DFT results

rev-vdW-DF2 run on Re3S4Se2 (P3m1) finished: N(E) within ~0.2 eV of EF = 0.982 states/eV per atom
HSE06+D3 run on C7H4Cl2O (P21), (001) biaxial strain, ε∥ = +3%, ε⊥ = 0 finished: avg. NN distance rNN = 1.251 angstrom, shortest bond length from H to its first coordination sphere = 1.082 angstrom, maximum first-shell bond length around hydrogen = 1.106 angstrom
DFT (PBEsol) run on FeZnPb2O6 (R3), +3% uniaxial strain along [0001] finished: N(E) within ~0.2 eV of EF = 0.269 states/eV per atom, spin polarization near EF = -22.69 %, maximum atom-resolved spin moment = 3.620 μ_B
PET-OMat-S (machine-learned potential) run on Sc3Cd2In (P4/mmm) finished: mean atomic volume = 22.4 Å3/atom
HSE06+D3(BJ) run on 2H-TaTe2 (P63/mmc) finished: N(E) within ~0.2 eV of EF = 0.731 states/eV per atom
DD-r²SCANH run on CsPo (Pbam), ε_biax = +3% in the (001) plane finished: computed minimum direct energy gap = 1.662 eV
DFT (PBEsol) run on FePdSb (P4/nmm), 90° spiral magnetic order finished: avg. NN distance rNN = 2.694 angstrom
r²SCAN0 run on S (P3221), at 0.5 GPa finished: computed minimum direct energy gap = 4.273 eV
rev-vdW-DF2 run on Ti4Se3Te5 (Cm), at the lattice parameters of Mo4Se3Te5 finished: N(E) within ~0.4 eV of EF = 0.778 states/eV per atom
DFT (LDA) run on Li2NaTa3O9 (P-3m1) finished: computed minimum direct energy gap = 2.357 eV
DFT (r2SCAN) run on K2ZrTaO6 (Fm-3m), ε_biax = +1.5% in the (001) plane finished: mean atomic volume = 14.0 Å3/atom
DFT (r2SCAN) run on Cd2As3I (C2/c), (010) biaxial strain, ε∥ = +2%, ε⊥ = 0 finished: avg. NN distance rNN = 2.631 angstrom, shortest bond length from Cd to its first coordination sphere = 2.707 angstrom, maximum first-shell bond length around cadmium = 3.030 angstrom
GW (G0W0@r²SCAN) run on HfO2 (Pbcn), uniaxially strained by +0.75% along [001] finished: computed energy band gap = 6.73 eV; vs observed: unstrained HfO2 (phase not stated): band gap = 5.5 eV (bulk)
hybrid DFT (HSE06) run on CaZn2As2 (P4/nmm) (remark: doubtful) finished: N(E) within ~0.2 eV of EF = 0.203 states/eV per atom
DFT (r2SCAN) run on LaTiNi2Ge2 (P-3m1) finished: unit-cell parameter a = 4.109 angstrom, lattice constant c = 7.106 angstrom, ρ = 7.184 g/cc, avg. NN distance rNN = 2.563 angstrom, shortest bond length from Ge to its first coordination sphere = 2.401 angstrom, maximum first-shell bond length around germanium = 2.786 angstrom
BEEF-vdW run on ZnP2 (R3m) finished: computed energy band gap = 0.00 eV; vs observed: ZnP2 (P43212): band gap = 2.22 eV (roughly, an indirect gap, at 4.2 K, by optical absorption, on a single crystal)
MEAM (force field) run on MoPt2-type VNi2 (remark: doubtful: it relaxed to a cell whose proportions differ from the given one's by over 8%) finished: mean atomic volume = 12.1 Å3/atom; vs observed: volume = 11.57 Å³/atom (diffraction)
MACE-MPA-0 (machine-learned potential) run on Hf2TiRu (P4/mmm), ε_biax = -1.5% in the (001) plane finished: total energy per atom referenced to zero strain = 5.774 meV/atom, direction-averaged in-plane stress σip (positive for tension) = -3.387 GPa
SCAN+rVV10 run on C10H10Au2Cl2N2Se2 (P-1) finished: computed energy band gap = 2.19 eV
DFT (r2SCAN) run on Eu3Mg4Y (P4/mmm) finished: lowest ω_opt(Γ) (< 0 if imaginary) = 48.76 cm-1
DFT (r2SCAN) run on Cs2O8IBr (I-4m2) finished: computed minimum direct energy gap = 3.325 eV
OFR2 run on SrPb2Te3 (P-3m1) finished: conduction-band effective mass = 0.20 m0
r²SCAN+SOC run on B3AlN4 (Amm2) finished: computed minimum direct energy gap = 4.025 eV
DFT (r2SCAN) run on Ba2NiPtRu2Ge4 (P-4m2) finished: N(E) within ~0.2 eV of EF = 0.311 states/eV per atom
SevenNet-l3i5 (machine-learned potential) run on YAuOSe (Cmme) finished: mean atomic volume = 19.2 Å3/atom
DFT (r2SCAN) run on FeNi9Cu2 (P4/mmm) finished: mean atomic volume = 10.8 Å3/atom
GW (G0W0@r²SCAN) run on Bi4Te4SeS (P2/m), uniaxially strained by -0.75% along [010] finished: computed minimum direct energy gap = 0.732 eV
PET-OMat-S (machine-learned potential) run on InGaAl2N3P (Ima2) finished: mean atomic volume = 14.4 Å3/atom
rev-vdW-DF2 run on HgI (I4/mmm) finished: mean atomic volume = 36.0 Å3/atom; vs observed: volume = 34.92 Å³/atom (150 K, diffraction)
DFT (r2SCAN) run on Sr2ScTaO6 (P4/mmm) finished: mean atomic volume = 13.4 Å3/atom
DFT (r2SCAN) run on La8Sb3As2S3 (C2/m) finished: unit-cell parameter a = 15.25 angstrom, unit cell dimension b = 8.832 angstrom, lattice constant c = 8.819 angstrom, ρ = 5.881 g/cc, avg. NN distance rNN = 3.092 angstrom, lattice angle β of the conventional cell = 125.0 degrees
PBEsol+SOC run on Fe3Ge (Pm-3m), uniaxially strained by -1% along [001] finished: computed energy band gap = 0.00 eV